Formula & Method & Remark & Volume per atom [Å³/atom] & measured \\
\hline
K2NiF4-type MnO4Sr2 & SevenNet-0 (machine-learned potential) & not the ground state & 13.4 & volume = 12.80 Å³/atom (diffraction) \\